| Formula | Space group | Case | Method | Result | experiment |
|---|---|---|---|---|---|
| NpCrMn2O8 | Cmm2 | - | r2SCAN+U shifted to the HSE06 gap | calculated onset above band gap 0.06 eV; onset of direct absorption at 10 per μm 2.00 eV; direct absorption at 589 nm 9.0 per μm; efficiency of an ideal solar cell 0.5 μm thick by direct absorption 21.9 % | - |
| La2MoO10Se2 | P-1 | - | DFT-r2SCAN | electron mass (at 13° from [110]) 5.3 m_e; electron mass (at 2° from [1−10]) 10 m_e | - |
| C8H4BrNO3 | Pna21 | - | r2SCAN+rVV10 | electron mass (along c) 0.97 m_e; electron mass (along b) 22 m_e | - |
| VAgS2 | C2/m | - | DFT-r2SCAN | volume 19.2 Å³/atom | - |
| BiMg23La6 | Fm-3m | - | DFT-r2SCAN | volume 26.6 Å³/atom | - |
| Zr10In3Sb3 | P-62m | - | DFT-r2SCAN | elastic constant (C11) 194 GPa; elastic constant (C12) 102 GPa; elastic constant (C13) 46.3 GPa; elastic constant (C33) 211 GPa; elastic constant (C44) 51.3 GPa | - |
| NiRh4Pt3 | I4/mmm | - | DFT-r2SCAN | shear modulus 118 GPa; Young's modulus 306 GPa; Poisson ratio 0.30; density 15.6 g/cm³; hydrostatic bulk modulus 254 GPa; universal anisotropy index 0.36 | - |
| Rh3NiNb2 | Cmmm | - | DFT-r2SCAN | bulk modulus 246 GPa | - |
| AlGa4Ni3Y2 | P-4m2 | - | DFT-r2SCAN | volume 16.6 Å³/atom | - |
| MoAgRbCl6 | P312 | - | r2SCAN+U+rVV10 | mean Bader charge (Rb) 0.89 e; mean Bader charge (Ag) 0.67 e; mean Bader charge (Mo) 2.00 e; mean Bader charge (Cl) -0.59 e | - |
| AuCuRhMg | F-43m | - | DFT-r2SCAN | mean Bader charge (Mg) 1.61 e; mean Bader charge (Rh) -0.74 e; mean Bader charge (Cu) 0.16 e; mean Bader charge (Au) -1.03 e | - |
| barium metaniobate (BaNb2O6) | Pbam | - | GW (G₀W₀@r2SCAN) | calculated band gap 4.35 eV | BaNb2O6 (C2221): band gap = 3.77 eV (powder, diffuse reflectance) |
| AuPd2Sc | Pmmn | - | DFT-r2SCAN | elastic constant (C11) 242 GPa; elastic constant (C12) 101 GPa; elastic constant (C13) 115 GPa; elastic constant (C22) 240 GPa; elastic constant (C23) 117 GPa; elastic constant (C33) 221 GPa | - |
| SnZnRbCl5 | C2/c | - | r2SCAN+rVV10 | quadrupole coupling size (Zn) 4.14 MHz; highest NQR line (Zn) 1.14 MHz; field gradient Vzz (Sn) -10.2 ×10²¹ V/m²; field gradient's asymmetry (Sn) 0.16 | - |
| yavapaiite-type BaMoP2O8 | - | - | r2SCAN+U shifted to the HSE06 gap | calculated onset above band gap 1.43 eV; onset of direct absorption at 10 per μm 3.82 eV; direct absorption at 589 nm 0.57 per μm; efficiency of an ideal solar cell 0.5 μm thick by direct absorption 6.1 % | - |
| strontium molybdate (SrMoO4) | C2/m | - | DFT-r2SCAN | gap slope with pressure -5.9 meV/GPa; calculated gap slope with log volume 0.27 eV; calculated least direct gap slope with log volume 0.21 eV; hydrostatic bulk modulus 45.8 GPa | SrMoO4 (I41/a): bulk modulus = 73 GPa (from elastic constants compiled in Landolt-Börnstein) |
| Ga9Mn2Y3 | Immm | - | DFT-r2SCAN | energy of formation -0.55 eV/atom | - |
| C3H14AgClN6OS3 | P-1 | - | r2SCAN with spin–orbit coupling | valence spin splitting 0.00 meV; valence spin splitting coefficient α 0.00 eV Å; conduction spin splitting 0.00 meV; conduction spin splitting coefficient α 0.00 eV Å | - |
| FeSiB | C2/m | - | DFT-r2SCAN | field gradient Vzz (Fe) -5.78 ×10²¹ V/m²; field gradient's asymmetry (Fe) 0.22; field gradient Vzz (Si) 1.88 ×10²¹ V/m²; field gradient's asymmetry (Si) 0.84; field gradient Vzz (B) -0.69 ×10²¹ V/m²; field gradient's asymmetry (B) 0.18 | - |
| MgTaB4 | Immm | - | DFT-r2SCAN | resistivity times mean free path along worst axis 23.1 ×10⁻¹⁶ Ω m² | - |
| hafnium oxide sulfate (HfO(SO4)) | C2/c | - | r2SCAN with spin–orbit coupling | valence spin splitting 0.00 meV; valence spin splitting coefficient α 0.00 eV Å; conduction spin splitting 0.00 meV; conduction spin splitting coefficient α 0.00 eV Å | - |
| Pa2CoC2 | I4/mmm | - | DFT-r2SCAN | unscreened plasma energy of free electrons 2.75 eV; least unscreened plasma energy over polarisations 1.36 eV; lowest plasmon 16.95 eV; sunlight absorbed by an opaque piece 50 %; daylight through a 10 nm film 21 %; width of hyperbolic range 0.00 eV | - |
| BaRhGa4 | Pmma | - | DFT-r2SCAN | states at the Fermi level per eV per atom of its element (Ba 5d) 0.34; states at the Fermi level per eV per atom of its element (Rh 4d) 0.37; states at the Fermi level per eV per atom of its element (Ga 4s) 0.044; states at the Fermi level per eV per atom of its element (Ga 4p) 0.28 | - |
| Sc5PSe5 | C2/m | - | DFT-r2SCAN | states at the Fermi level 0.34 per eV per atom | - |
| (NH4)2Nd2(CO3)(C2O4)3·2H2O | P-1 | - | r2SCAN+rVV10 | mean Bader basin volume (N) 15.0 Å³; mean Bader basin volume (H) 2.3 Å³; mean Bader basin volume (Nd) 15.6 Å³; mean Bader basin volume (C) 4.7 Å³; mean Bader basin volume (O) 15.8 Å³ | - |
| KCuUSe4 | P21/m | - | r2SCAN+rVV10 | states at the Fermi level 0.20 per eV per atom | - |
| YLiRbCl5 | C2/c | - | r2SCAN+rVV10 | energy above hull 40 meV/atom; cohesive energy 4.13 eV/atom; density 2.55 g/cm³ | - |
| Ga4CoSm | Cmcm | - | DFT-r2SCAN | elastic constant (C11) 184 GPa; elastic constant (C12) 48.9 GPa; elastic constant (C13) 74.8 GPa; elastic constant (C22) 160 GPa; elastic constant (C23) 60.9 GPa; elastic constant (C33) 157 GPa | - |
| ZnScSb2 | Cm | 121Sb Mössbauer spectrum | DFT-r2SCAN | mean isomer shift against InSb -0.73 mm/s | - |
| VBa3O5 | I4/mcm | - | r2SCAN+U | Curie Weiss temperature -1.2 K | - |
| GaNi4Yb | Cmmm | - | DFT-r2SCAN | mean Bader charge (Yb) 1.48 e; mean Bader charge (Ni) -0.39 e; mean Bader charge (Ga) 0.07 e | - |
| BaPtSn4 | Cmcm | 119Sn Mössbauer spectrum | DFT-r2SCAN | mean isomer shift against CaSnO3 or SnO2 2.41 mm/s | - |